First-principles data

Formula & Symmetry & Case & Theory & Remark & Result & experiment \\
\hline
FeAu2Cu & C2/m & at 3 GPa & GGA-PBEsol & - & volume 15 Å³/atom & - \\
rock-salt lead selenide & - & - & PET-OMAD-S (machine-learned potential) & - & longitudinal speed of sound in a polycrystal 3.027 km/s; transverse speed of sound in a polycrystal 1.609 km/s; elastic Debye temperature 175.4 K & longitudinal speed of sound 3200 m/s (300 K, ultrasonic pulse-echo), transverse speed of sound 1750 m/s (300 K, ultrasonic pulse-echo), Debye temperature 138 K (cubic, single crystal) \\
TiPt2Se3S3 & - & sheet & LDA & doubtful & electron affinity 5.6 eV & - \\
orthorhombic CuGaO2 (copper gallium oxide) & Cmc2_1, No. 36 & pressurized to 10 GPa & GGA-PBEsol & doubtful & density of states within about 0.2 eV of the Fermi level 0.076 states/eV per atom & - \\
Ni (nickel) & - & uniaxial strain ∥ [110]: -0.75% & GGA-PBEsol & - & density of states within about 0.2 eV of the Fermi level 1.615 states/eV per atom; mean Fermi velocity 2.939 10⁵ m/s; spin polarisation near the Fermi level -79.16 %; largest spin moment on one atom 0.694 μB; energy relative to the unstrained cell 0.591 meV/atom; uniaxial stress, positive in tension -2.378 GPa & unstrained Ni (Fm-3m): ordered moment 0.62 μB (for Ni, neutron scattering) \\
CdMgCl4 & - & sheet & GGA-PBE & - & lattice constant a 3.770 Å; lattice constant b 6.572 Å; mean distance to the nearest neighbour 2.559 Å; height between the outermost atoms 2.856 Å; shortest distance from Cl to its first shell of neighbours 2.535 Å; longest distance from Cl to its first shell of neighbours 2.666 Å & - \\
ZrS2 (zirconium disulfide) & - & 2D sheet, -1.5% in-plane biaxial strain & GGA-PBEsol & - & mean distance to the nearest neighbour 2.554 Å; height between the outermost atoms 3.166 Å; shortest distance from Zr to its first shell of neighbours 2.554 Å; longest distance from Zr to its first shell of neighbours 2.554 Å & - \\
orthorhombic W2TeO9 & Cmmm, No. 65 & uniaxial strain ∥ [100]: -3.6% & GLLB-SC & doubtful & hole mass (harmonic mean over directions) 2.040 m_e & - \\
tetragonal SrCaTi2O6 & I-42m, No. 121 & (001) biaxial strain, ε = -1.5% & GGA-PBEsol & - & lattice constant a 5.326 Å; lattice constant c 7.892 Å; density 4.738 g/cm³; mean distance to the nearest neighbour 2.045 Å; shortest distance from O to its first shell of neighbours 1.927 Å; longest distance from O to its first shell of neighbours 1.973 Å & - \\
rhombohedral Mg2TiHfO6 & R3, No. 146 & - & GGA-PBE & doubtful & hole mass (harmonic mean over directions) 2.477 m_e & - \\
zinc-blende ZnS & F-43m & +1% biaxial strain in the (111) plane & r²SCAN & - & energy relative to the unstrained cell 1.762 meV/atom; mean in-plane stress, positive in tension 1.557 GPa & - \\
rhombohedral InAlO2 & R-3m, No. 166 & - & CHGNet 0.3.0 (machine-learned potential) & - & volume 12 Å³/atom & - \\
orthorhombic HfGeO4 (hafnium germanate) & Cmmm, No. 65 & (001) biaxial strain, ε = -1.5% & LDA & - & longest distance from O to its first shell of neighbours 2.042 Å; strain normal to the (001) plane 1.046 % & - \\
Si (silicon) & - & - & MACE-MPA-0 (machine-learned potential) & - & bulk modulus 86 GPa & bulk modulus 98 GPa (diamond) \\
trigonal Mg2CdZn3Se6 & P3m1, No. 156 & (11-20) biaxial strain, ε = -0.5% & GGA-PBEsol & - & volume 24 Å³/atom & - \\
tetragonal Y2GeMoS8 & I-4m2, No. 119 & (001) biaxial strain, ε = -2% & GGA-PBEsol & - & lattice constant a 8.725 Å; lattice constant c 7.429 Å; density 3.540 g/cm³; mean distance to the nearest neighbour 2.283 Å; shortest distance from Mo to its first shell of neighbours 2.166 Å; longest distance from Mo to its first shell of neighbours 2.166 Å & - \\
trigonal Sn3Ge5 & P3m1, No. 156 & uniaxial strain ∥ [11-20]: +1.5% & r²SCAN & - & density of states within about 0.2 eV of the Fermi level 0.117 states/eV per atom & - \\
tetragonal HfTlAlBi2 & P-4m2, No. 115 & -2.4% equibiaxial strain in (100), other strain components zero & GGA-PBEsol & - & mean distance to the nearest neighbour 2.943 Å; shortest distance from Bi to its first shell of neighbours 2.923 Å; longest distance from Bi to its first shell of neighbours 3.071 Å & - \\
trigonal Mo4S5Se3 & P3m1, No. 156 & +2% equibiaxial strain in (0001), other strain components zero & HSE06@PBE & - & calculated smallest direct gap 1.146 eV & - \\
hexagonal TiTaN2 & P-6m2, No. 187 & pressurized to 4 GPa & GGA-PBEsol & - & density of states within about 0.2 eV of the Fermi level 0.432 states/eV per atom; mean Fermi velocity 3.937 10⁵ m/s & - \\
cubic ZrNF (zirconium nitride fluoride) & F-43m, No. 216 & - & GGA-PBEsol & - & lattice constant a 5.153 Å; density 6.029 g/cm³; mean distance to the nearest neighbour 2.231 Å & - \\
rhombohedral NdLa & R-3m, No. 166 & - & MACE-MPA-0 (machine-learned potential) & - & energy of formation 0.0 eV/atom & - \\
rhombohedral Li2ClI & R-3m, No. 166 & (10-10) biaxial strain, ε = -3.6% & LDA & - & volume 19 Å³/atom & - \\
MgAl2SnO6 & R32 & at 8 GPa & r²SCAN & - & change in volume -3.755 % & - \\
Sr2ZrTiO6 & P4/mmm & - & rigid-ion Morse (force field) & - & volume 13 Å³/atom & - \\
monoclinic Si2GeN4 & P2_1/m, No. 11 & +3.6% [100]/[010] shear strain & HSE06@PBE & - & calculated band gap 4.9 eV & - \\
tetragonal rutile tin dioxide & - & (001) biaxial strain, ε = +1.6% & LDA & - & volume 12 Å³/atom & unstrained SnO2 (P42/mnm): volume 11.91 Å³/atom (diffraction) \\
monoclinic MgZnTe2O8 & P2, No. 3 & - & GGA-PBE & - & calculated smallest direct gap 1.258 eV & - \\
monoclinic HfSn3S7Se & Pm, No. 6 & - & B3LYP & doubtful: the step to a band edge, which was taken from another method's bands, may not hold here & calculated smallest direct gap 1.649 eV & - \\
cubic MnTe2 (manganese ditelluride) & Pa-3, No. 205 & +3% equibiaxial strain in (110), other strain components zero & GGA-PBE & - & mean distance to the nearest neighbour 2.775 Å; shortest distance from Te to its first shell of neighbours 2.755 Å; longest distance from Te to its first shell of neighbours 2.818 Å & - \\
rhombohedral LuGa3O6 & R3, No. 146 & - & GGA-PBE & doubtful & hole mass (harmonic mean over directions) 2.696 m_e & - \\
tetragonal VHfZrNbO8 & I-4, No. 82 & pressurized to 3 GPa & AM05 & - & net moment 0.2 μB/atom & - \\